DFT results

Task: estimate the DFT (PBEsol) result for a neutral Cd-site vacancy (site 3 of 4) in Hg₃Cd₄Te₇ (space group Imm2) (28-atom supercell, referenced to the pure elements).
Answer: E_f 2.50 eV

Q: What does PET-OMat-S (machine-learned potential) give for a Cd substitutional on Na in NaRb₂AsF₆ (space group Fm3̄m) (1 in every 4 substituted)?
A: The substitution energy is 3.30 eV.

Task: estimate the r2SCAN meta-GGA result for neutral H at an interstitial site in CuRu₂O₆ (space group P4₂/mnm) (36-atom supercell, referenced to the pure elements).
Answer: E_f -0.91 eV

Q: What does HISS give for a Zn₆NiIrBa₂(112̄0) slab (space group R3̄m) (thickness t = 13.2 Å)?
A: The computed electronic band gap is 0.00 eV.

Task: estimate the vdW-DF3-opt1 result for BeCs₄P₂ (space group R3̄m).
Answer: mh* (harmonic average over directions) 1.060 mₑ

Q: What does r2SCAN+D3(BJ) give for Nb₄Se₃S₅ (space group Cm)?
A: The electronic density of states near the Fermi level (within about 0.4 eV) is 0.518 states/eV per atom and the mixing energy relative to NbSe₂ and NbS₂ in the P3̄m1 structure is -0.002 meV per atom.

Q: What does HSE06+D3(BJ) give for a neutral Hf-site vacancy in HfAt₄ (space group P1̄) (30-site supercell, μ_Hf at the Hf-rich limit) (remark: doubtful: it includes the strain energy of another functional's geometry)?
A: The E_f is 4.54 eV.

Task: estimate the DFT (PBEsol) result for Ag₂SbTe₂Se (space group Cmc2₁).
Answer: electronic density of states near the Fermi level (within about 0.4 eV) 0.599 states/eV per atom, polycrystalline shear modulus in the Voigt-Reuss-Hill approximation 4.15 GPa, E_VRH 11.49 GPa, ν (Hill average) 0.383, vL (polycrystal) 1.842 km s⁻¹ and polycrystalline shear wave velocity 0.801 km s⁻¹

Q: What does r2SCAN+rVV10 give for a neutral As-site vacancy (site 2 of 2) in Ca₈As₅S (space group I4̄) (28-atom supercell, referenced to the pure elements) (remark: doubtful: it includes the strain energy of another functional's geometry)?
A: The E_f is 1.87 eV.

Q: What does r2SCAN meta-GGA give for a Ta₃Si(100) slab (space group I4̄) (thickness t = 10.2 Å)?
A: The electronic density of states near the Fermi level (within about 0.2 eV) is 0.682 states/eV per atom.

Task: estimate the HISS result for a W substitutional on Mo in A15 Mo₃Ge (dopant: W, 16.7%).
Answer: electronic density of states near the Fermi level (within about 0.4 eV) 0.368 states/eV per atom

Q: What does r2SCAN meta-GGA give for Rh₂IrVY₂ (space group C2/m)?
A: The average bond length from Ir to its 12 closest atoms is 2.897 Å and the average bond length from Rh to its 12 closest atoms is 2.898 Å.

Task: estimate the DFT-LDA result for a neutral C interstitial in Si3C2Ge (space group Pmn21) (24-atom cell, from the pure elements) (remark: doubtful: it includes the strain energy of another functional's geometry).
Answer: E_f 1.76 eV

Q: What does SG4 give for a Cd substitutional on Ga in Ga₂Sr₃As₄ (space group C2/m) (1 in every 6 substituted)?
A: The substitution energy is 0.27 eV.

Task: estimate the DFT-LDA result for a Co₂YSi₂(100) slab (space group I4/mmm) (thickness t = 7.7 Å).
Answer: electronic density of states near the Fermi level (within about 0.2 eV) 0.833 states/eV per atom

Task: estimate the DFT (PBEsol) result for an As substitutional on Ge in PdHf₂Ge₂ (space group P4/mbm) (1 in every 12 substituted).
Answer: electronic density of states near the Fermi level (within about 0.4 eV) 0.402 states/eV per atom

Experimentally, Ga2AlN3 (alloy, P63mc) has a band gap of 4.09 eV (film, photoluminescence peak).
Q: What does rVV10 give for Ga2AlN3 (space group C2221)?
A: The computed largest gap near EF is 2.469 eV and the computed E_LUMO − E_HOMO is 2.469 eV.

Task: estimate the N12 result for a Zn₄AgAu₅(110) slab (space group P4/mmm) (thickness t = 8.6 Å).
Answer: WF 4.39 eV

Q: What does rVV10 give for Al substituting for Ga (site 3 of 4) in Ga4TeSe3 (space group Pmn21) (1 in 16)?
A: The substitution energy is -0.39 eV.

Task: estimate the DFT (PBEsol) result for CuAu (space group Pm3̄m).
Answer: computed electronic band gap 0.00 eV

Q: What does DFT (PBEsol) give for La substituting for Sr in CsSrCO3F (space group Amm2) (1 in 4) (remark: doubtful: it relaxed to a cell whose proportions differ from the given one's by over 8%)?
A: The substitution energy is 1.74 eV.

Q: What does BEEF-vdW give for the (110) surface of BeCN2 (space group I-42d) (13.6 Å film)?
A: The computed smallest direct gap is 4.453 eV.

Q: What does r2SCAN meta-GGA give for W substituting for Mo in CaMo2O4 (space group Imma) (1 in 8)?
A: The computed largest gap near EF is 0.835 eV and the computed E_LUMO − E_HOMO is 0.835 eV.

Q: What does r2SCAN0 give for a P substitutional on O (4-fold site) in ScLiSi₂O₆ clinopyroxene (space group C2/c) (1 in every 24 substituted)?
A: The computed E_LUMO − E_HOMO is 3.173 eV, the net magnetic moment of the simulation cell (spin only) is 1 μ_B and the largest local magnetic moment (spin contribution) is 0.393 μ_B.

Task: estimate the PBEsol+SOC result for Nb substituting for Pt (site 1 of 2) in a sheet of HfTiPt2Se8 (1 in 4).
Answer: net magnetic moment of the simulation cell (spin only) 0.998 μ_B, largest local magnetic moment (spin contribution) 0.330 μ_B and max. abs. orbital moment on a single atom 0.007 μ_B

Task: estimate the r2SCAN meta-GGA result for As substituting for S (next to 2 Al) in AcAlS3 (space group C2/m) (1 in 18).
Answer: unit-cell edge length a 12.21 Å, b-axis lattice constant 8.988 Å, cell parameter along the c axis 4.534 Å, mean dopant-site bond length (CN = 2) 2.418 Å and lattice volume change on a per-atom basis 0.962 %

Q: What does r2SCAN meta-GGA give for Ga3AlN3P (space group P3m1)?
A: The unit-cell edge length a is 3.316 Å and the cell parameter along the c axis is 21.93 Å.

Q: What does MGGAC give for a NbTaTi(100) slab (space group I4mm) (thickness t = 6.5 Å) (remark: doubtful: the cells may differ in a second way, such as a distortion that only some of them made, so their differences needn't come from the stated change)?
A: The electronic density of states near the Fermi level (within about 0.2 eV) is 1.087 states/eV per atom.

Q: What does DFT-LDA give for neutral antisite Hf on the vanadium sublattice in VHf₂S₄Se₂ (space group P3̄m1) (calculated in a cell of 36 atoms)?
A: The electronic density of states near the Fermi level (within about 0.4 eV) is 0.264 states/eV per atom, the spin polarization near EF is 60.26 %, the net magnetic moment of the simulation cell (spin only) is 3.108 μ_B and the largest local magnetic moment (spin contribution) is 1.128 μ_B.

Task: estimate the rev-vdW-DF2 result for Sn₅CdO₆ (space group Pm).
Answer: electronic density of states near the Fermi level (within about 0.4 eV) 0.090 states/eV per atom

Task: estimate the rVV10 result for Cr3CoTe8 (space group C2/m).
Answer: electronic density of states near the Fermi level (within about 0.4 eV) 0.649 states/eV per atom, spin polarization near EF 20.62 %, polycrystalline shear modulus in the Voigt-Reuss-Hill approximation 16.24 GPa, E_VRH 43.05 GPa, largest local magnetic moment (spin contribution) 2.766 μ_B and ν (Hill average) 0.325

Q: What does r2SCAN+SOC give for a TaZr₂Si₂(100) slab (space group P4/mbm) (thickness t = 6.8 Å)?
A: The WF is 3.68 eV.